Crystal & Space group & Case & measured & Method & Remark & Result \\
\hline
BaBiO$_4$B & Pnma, No. 62 & - & - & BSE on r²SCAN & - & O K-edge XLD 1.92 Mb; BSE core-exciton binding energy of the first O K-edge peak 1.6 eV \\
V$_2$O$_{11}$Se$_2$ & C2/c, No. 15 & - & - & r²SCAN+rVV10 & - & mass per unit volume 3.84 g cm⁻³; energy relative to the most stable decomposition products 25 meV/atom; cohesive energy 4.58 eV atom⁻¹ \\
ZrHf$_2$C$_2$ & C2/m, No. 12 & - & - & r2SCAN & - & mass per unit volume 10.32 g cm⁻³; energy relative to the most stable decomposition products -2 meV/atom; cohesive energy 7.64 eV atom⁻¹; DOS at E$_F$ 0.35 per eV per atom \\
CrZnF$_5$ & P-1, No. 2 & - & - & r²SCAN+U & - & shear modulus μ 29 GPa; elastic modulus (E) 72 GPa \\
InScTe$_3$ & Cmc2$_1$, No. 36 & start: r²SCAN, carriers: holes & - & G0W0@r²SCAN & - & m$_h$* (G0W0, lightest direction) 0.35 mₑ; G0W0 hole effective mass along the heaviest direction 0.75 mₑ; assured valence-band density of states effective mass in the G0W0 approximation 0.41 mₑ; p-type Fermi surface complexity factor N$_v$*K* from G0W0 0.9; assured hole complexity factor (G0W0) 0.9 \\
Dy2GeCl2 & R-3m & - & - & HSE06 & - & channel electron mobility in the transport direction 174 cm2/V·s; channel electron scattering rate Γ$_{POP}$ due to polar optical phonons 47.7 per ps \\
PbZrO4 & P2/c & temperature: 300, grain: 20 & - & r2SCAN & - & largest principal value of the r2SCAN BTE lattice thermal conductivity tensor at 300 K 10.50 W/m-K; isotope-pure κ$_{ph}$ at T = 300 K, averaged over directions (BTE, r2SCAN) 8.98 W/m-K; Γ$_{4ph}$/Γ$_{total}$ of heat-carrying phonons at 300 K (r2SCAN, BTE) 3.5 %; phonon MFP at 50% of cumulative κ$_L$ at 300 K from the Boltzmann transport equation with r2SCAN 46.2 nm; aa component of the lattice thermal conductivity tensor at 300 K (BTE with r2SCAN force constants) 9.84 W/m-K; r2SCAN lattice thermal conductivity κ$_L$ in the b direction at 300 K from the phonon Boltzmann equation 6.99 W/m-K \\
ZrCuNaS$_3$ & Cmcm, No. 63 & - & band gap 1.4 eV (powder, diffuse reflectance) & DD-RSH-CAM with spin-orbit coupling & - & calculated band gap E$_g$ 1.74 eV \\
GaHgSbTe & Pmn2$_1$, No. 31 & temperature: 300, grain: 20, mass of: Hg, mass: 69.7 & - & Boltzmann equation in r²SCAN+rVV10, with Hg's mass set to 69.7 & without scattering by electrons & b-axis lattice thermal conductivity at 300 K (BTE, r2SCAN) with the atomic mass of one element changed 1.27 W/m-K; c-axis lattice thermal conductivity at 300 K from the Boltzmann transport equation in r2SCAN with the atomic mass of one element altered 1.70 W/m-K; direction-averaged κ$_L$ (20 nm grains, 300 K, r²SCAN phonon BTE, one element's mass changed) 0.86 W/m-K \\
Bi2Sn3Te6 & R-3m & - & - & r²SCAN+rVV10 & - & splitting between the lowest and next conduction bands at the conduction band minimum 0.18 eV; minimum splitting between the top two valence bands near the VBM 0.30 eV; smallest principal effective mass of holes 0.24 mₑ; hole effective mass in the heaviest direction 1.24 mₑ; splitting between the spin-up and spin-down valence band maxima 0.00 eV; VB1–VB2 splitting at the VBM 0.55 eV \\
Si$_2$Se & P2$_1$2$_1$2, No. 18 & - & - & r²SCAN+rVV10 & - & shear modulus μ 31 GPa; elastic modulus (E) 72 GPa \\
scheelite-type Mo$_2$CeNaO$_8$ & I-4, No. 82 & - & - & r²SCAN+U & - & B$_0$ 73 GPa \\
SnZrSe$_4$ & P2/m, No. 10 & - & - & HSE06 & - & calculated E$_g$ (direct) 0.96 eV; mass per unit volume 5.00 g cm⁻³; energy relative to the most stable decomposition products 60 meV/atom \\
GaCuTeS & Cc, No. 9 & - & - & r²SCANh & - & static k value 10.8 \\
kyawthuite (BiSbO$_4$) & C2/c, No. 15 & (100)-oriented surface & - & r2SCAN & - & ionisation energy 5.62 eV \\
CuZr$_2$Si$_4$ & Cmcm, No. 63 & - & - & r2SCAN & - & shear modulus μ 98 GPa; elastic modulus (E) 238 GPa \\
Chevrel-phase Mo$_3$S$_4$ & - & - & - & PBEsol & - & magnetic moment per atom 0.00 μB per atom \\
Al$_2$CS & I-42d, No. 122 & - & - & HSE06 & - & BTE-calculated κ$_{latt}$ in the direction of easiest heat flow at 300 K (DFT-HSE06) 67.26 W/m-K \\
AlInCu$_2$SeS$_3$ & P1, No. 1 & (100)-oriented surface & - & r2SCAN & - & surface energy σ 0.50 J/m² \\
AlGa$_2$InO$_6$ & P-1, No. 2 & - & - & HSE06 & - & calculated band gap E$_g$ 4.16 eV \\
SnZnK$_2$Te$_4$ & I-42m, No. 121 & - & - & HSE06 & - & calculated band gap E$_g$ 1.28 eV \\
GaZnAgTe$_3$ & Cm, No. 8 & - & - & r²SCAN+rVV10 & - & calculated E$_g$ (direct) 0.51 eV \\
Y3GaTe2 & C2/m & - & - & HSE06 & - & magnetic moment per atom 0.00 μB per atom \\
TaRh6In5 & Cmmm & - & - & r2SCAN & - & formation energy from the elements -0.53 eV atom⁻¹ \\
Sn$_2$Ti$_6$P & P-62m, No. 189 & - & - & Ziman's formula (on r²SCAN's electron-phonon coupling, with PBEsol's spin-orbit correction) & - & relative increase in electron-phonon resistivity with temperature at 300 K in r²SCAN (spin-orbit correction included, if any) 0.386 % per K \\
wurtzite-stannite MgCu$_2$SiS$_4$ & - & - & volume 18.83 Å³/atom (293 K, diffraction) & HSE06 & - & volume 19.0 Å3/atom \\
HgMgGe$_2$P$_4$ & I-4, No. 82 & - & - & r²SCAN+rVV10 & - & volume 22.0 Å3/atom \\
GaCuBa$_2$ & R3m, No. 160 & - & - & LDA & - & formation energy from the elements -0.23 eV atom⁻¹ \\
AlScO$_3$ perovskite & - & - & - & r²SCAN0 & without LO-TO splitting & highest Γ-point phonon frequency 754 1/cm \\
InGaSnO5 & P2/m & - & - & r2SCAN & - & B$_0$ 157 GPa \\
SnGa$_2$MgN$_4$ & Pmn2$_1$, No. 31 & - & - & r²SCAN+rVV10 & - & volume 12.5 Å3/atom \\
CoPrGe$_3$ & I4mm, No. 107 & - & - & r2SCAN & - & volume 18.3 Å3/atom \\